Task: estimate the r²SCAN result for Hf4Mo (C2/m).
Answer: ΔEf 0.0 eV per atom

Q: What does HISS give for Sn₃In₃Pd₄ (P2/c)?
A: The calculated band-gap energy is 0.0 eV.

Q: What does EAM (force field) give for CuTa4W5 (P4/mmm)?
A: The atomic volume is 16 Å^3/atom.

Q: What does sX-LDA give for Ag₂MgGeSe₄ (Ama2) (remark: doubtful: it includes the strain energy of another functional's geometry)?
A: The relative energy vs. I-4 ordering is 16.57 meV atom⁻¹.

Q: What does GW (G0W0 from r2SCAN) give for Sn3Br2I4 (P-3m1) (at 6 GPa)?
A: The calculated minimum vertical band gap is 1.967 eV.

Task: estimate the GGA-PBEsol result for RhMnP (P-62m).
Answer: atomic volume 13 Å^3/atom

Experiment gives C14H20MnN2O10 (P-1) a volume of 9.37 Å³/atom (295 K, diffraction).
Q: What does r2SCAN+D3(BJ) give for C₁₄H₂₀MnN₂O₁₀ (P-1)?
A: The atomic volume is 9 Å^3/atom.

Task: estimate the rev-vdW-DF2 result for Y₂CI₂ (P-3m1).
Answer: bulk modulus K 37 GPa

Task: estimate the GAM result for Zn₃Cd₄MgS₈ (P3m1) (remark: doubtful: it includes the strain energy of another functional's geometry).
Answer: ΔEf -0.6 eV per atom

Q: What does GGA-PBEsol give for Ni3Sn2Bi (Cmcm)?
A: The atomic volume is 17 Å^3/atom.

Task: estimate the PET-OMat-S (machine-learned potential) result for Sc4Fe3Pd (Cmmm) (remark: doubtful: it relaxed to a cell whose proportions differ from the given one's by over 8%).
Answer: frequency of the lowest Γ-point optical mode (negative values denote imaginary frequencies) 108.0 1/cm

Q: What does PET-MAD-S 1.6 (machine-learned potential) give for BaAg2SiSe4 (I-42m)?
A: The bulk modulus K is 43 GPa.

Task: estimate the WC result for SnPdAg₂ (P2₁/m) (applied [010]–[100] shear of +4.5%).
Answer: density of states N(E) averaged over approximately EF ± 0.2 eV 0.366 states/eV per atom

Task: estimate the MACE-MPA-0 (machine-learned potential) result for TiCo4Al5 (P4/mmm).
Answer: elastic stiffness constant C44 136.6 GPa, νH 0.258, longitudinal sound speed in the polycrystalline material 7.483 km/s, speed of sound (shear waves, polycrystal) 4.274 km/s and θD from elastic constants 609.8 K

Task: estimate the r²SCAN result for TlBiCl6 (R-3m).
Answer: conduction-band effective mass 0.59 m_e

Task: estimate the PET-OMat-S (machine-learned potential) result for Al₃RuNi (Cmmm).
Answer: ΔEf -0.6 eV per atom